formula; symmetry; case; lab value; functional; remark; result
Sr3ZrTi2O9; P4/mmm, #123; ε_biax = +1% in the (110) plane; -; GGA-PBEsol; doubtful; harmonic mean of the directional hole effective masses 1.742 m_0
ordered Ga0.5Al1.5O3; R32, #155; R32 atomic arrangement with 50% mixed pairs; -; PBE+D3; doubtful: it includes the strain energy of another functional's geometry; relative energy vs. R3 ordering 9.038 meV/atom
ordered Zr0.25Ti0.75S2; P-4m2, #115; -; -; GGA-PBEsol; -; electronic density of states near the Fermi level (within about 0.4 eV) 0.251 states/eV per atom
GeSi5N8; I-4; +2% biaxial strain in the (110) plane, other dimensions held; -; GLLB-SC; -; theoretical smallest direct gap 5.383 eV
Lu2Ni3Si5; Ibam, #72; -; a = 9.604, b = 11.014, c = 5.512 Å (powder, X-ray diffraction, on the paper's own axes); GGA-PBE; -; "density 7.529 g/cm³; mean NN distance 2.385 Å; length of lattice vector a 9.576 Å; b 10.96 Å; c 5.604 Å; average first-shell bond length around the Ni site 2.389 Å"
ordered InP0.75Sb0.25; P3m1, #156; -; -; GFN1-xTB (tight binding); -; V/N 28.3 Å^3/atom
WMo3S8; P-6m2; -0.8% biaxial strain in the (0001) plane; -; HSE06@PBE; -; theoretical band gap 1.41 eV
CaMgCo2Al8; Cmmm; -; -; GGA-PBE; -; "length of lattice vector a 7.944 Å; b 14.20 Å; c 3.794 Å; density 3.089 g/cm³; mean NN distance 2.524 Å; shortest center-to-vertex distance in the Co coordination polyhedron 2.276 Å"